Experiment gives unstrained CuGeO3 (Pmma) a volume of 11.98 Å³/atom (diffraction). HSE06+D3(BJ) predicts that orthorhombic CuGeO3 ((001) in-plane biaxial strain of +0.5%) (remark: not the ground state) has an atomic volume of 11.8 Å^3/atom.

optB88-vdW gives HfZrSe2Te2 (P3m1) a bulk modulus K of 31 GPa.